First-principles data

evGW0 from r²SCAN run on Cs₂NaAsO₄ in #11 finished: least direct gap by evGW0 = 7.34 eV
evGW0 from r²SCAN run on Zn₂VN₃ in #36 finished: least direct gap by evGW0 = 2.90 eV [experiment: Zn2VN3 (alloy, P63mc): band gap 2.15 eV (film, optical transmittance edge)]